Computed values

r2SCAN predicts that MnIrP (space group F-43m) has an enthalpy of formation of -0.4 eV/atom.
r2SCAN predicts that KFeS$_{2}$ (space group P2$_{1}$/c) has a maximum local magnetic moment of 3.32 μB, a magnetisation μ$_{0M}$ of 0.00 T and an energy gain of the FM state over the most stable alternative spin configuration of -564 meV per magnetic atom. Experiment gives KFeS2 (phase not stated) an ordered moment of 2.37 μB (single crystal, for Fe, 77 K, neutron diffraction).
r2SCAN gives SrEu(CO$_{3}$)$_{2}$ (space group R-3) an enthalpy of formation of -2.4 eV/atom.
r2SCAN predicts that La$_{5}$FeGe$_{3}$ (space group P6$_{3}$/mcm) has a volumetric mass density of 6.28 g/cm3, an E$_{hull}$ (compound itself excluded from the hull) of 220 meV/atom, a cohesive energy per atom of 4.53 eV/atom and an electronic DOS g(E$_{F}$) of 0.58 per eV per atom.
r2SCAN predicts that ordered Lu$_{2}$W$_{1.5}$Mo$_{1.5}$O$_{12}$ (space group P1) has a mean atomic volume of 13 Å^3/atom.
PBE gives CrOBr (space group Pmmn) a net spin moment of 0.0 μB/atom.
r2SCAN gives Ti$_{6}$Al$_{2}$H (space group Fm-3m) a mean atomic volume of 15 Å^3/atom.
r2SCAN gives Zr$_{2}$NiIn$_{8}$ (space group P4/mmm) a net spin moment of 0.0 μB/atom.
r2SCAN predicts that LuOs$_{2}$B$_{3}$ (space group Cmcm) has a net spin moment of 0.0 μB/atom.
r2SCAN+U predicts that Li2Mn3F12 (space group Cmm2) has a volumetric mass density of 3.47 g/cm3 and an E$_{hull}$ (compound itself excluded from the hull) of 47 meV/atom.
r2SCAN+rVV10 gives KTiTe2 (space group R3m) a volumetric mass density of 4.90 g/cm3, an E$_{hull}$ (compound itself excluded from the hull) of 52 meV/atom and a cohesive energy per atom of 3.70 eV/atom.
r2SCAN predicts that CaEuZr$_{2}$O$_{6}$ (space group Pmc2$_{1}$) has a net spin moment of 0.0 μB/atom.
r2SCAN gives KCuCl3 (space group Pnma) a mean atomic volume of 24 Å^3/atom. As measured, KCuCl3 (P21/c) has a volume of 24.06 Å³/atom (diffraction).
r2SCAN gives AgSbTeO$_{6}$ (space group P312) an enthalpy of formation of -1.1 eV/atom.
r2SCAN gives TlGaMo$_{2}$O$_{8}$ (space group P-3m1) an enthalpy of formation of -2.0 eV/atom.
r2SCAN0 gives RbCaF$_{3}$ (space group I4/mcm) a mean atomic volume of 17 Å^3/atom. Experiment gives RbCaF3 (Pm-3m) a volume of 17.56 Å³/atom (diffraction).